First-principles data

[r²SCAN] NbWS4, 2D sheet, strained +3% along both in-plane axes: work function = 6.13 eV
[MACE-MPA-0 (machine-learned potential)] hexagonal Ca3TaCAs2 (P-6m2): lowest optical phonon frequency at Γ (imaginary shown as negative) = 35.06 cm⁻¹
[DFT-LDA] ScGe2SbSe5 (P3m1): computed energy band gap = 0.57 eV
[DFT-LDA] tetragonal Sr2SnPbO6 (I4/m): computed minimum vertical band gap = 0.972 eV
[PBE+D3(BJ)] wurtzite boron nitride, +2% axial strain in the [0001] direction: cell volume per atom = 6.0 Å3/atom [experiment: unstrained BN (F-43m): volume = 5.91 Å³/atom (diffraction)]
[DFT-LDA] monoclinic ZrPdS4 (P2/m), (100)-plane biaxial strain: +2.4%: E_strain = 8.638 meV/atom, average in-plane stress (tensile positive) = 3.016 GPa
[GGA-PBEsol] CoFe (Cmmm): cell volume per atom = 10.9 Å3/atom [experiment: CoFe (Pm-3m): volume = 11.66 Å³/atom (diffraction)]
[DFT-LDA] Se (P3121), +0.5% uniaxial strain along [0001]: E_strain = 0.133 meV/atom, uniaxial normal stress (compression negative) = 0.367 GPa
[MACE-MPA-0 (machine-learned potential)] hexagonal LuAP (P63/mmc): cell volume per atom = 11.4 Å3/atom
[GW (G0W0@PBE)] α-germanium monoselenide (Pnma): computed energy band gap = 1.18 eV [experiment: band gap = 1.16 eV (orthorhombic)]
[GGA-PBE] Fe8Co7Ni (P4/mmm), -2% biaxial strain in the (001) plane: cell length a = 2.791 angstrom, length of lattice vector c = 23.41 angstrom, density = 8.363 g cm⁻³, average distance from each atom to its closest neighbor = 2.453 angstrom, min. Ni–1NN distance = 2.489 angstrom, longest Ni bond length in the first coordination shell = 2.489 angstrom
[r²SCAN] trigonal PbZn3S4 (P3m1): average high-frequency dielectric constant = 6.231, mean long-wavelength refractive index = 2.496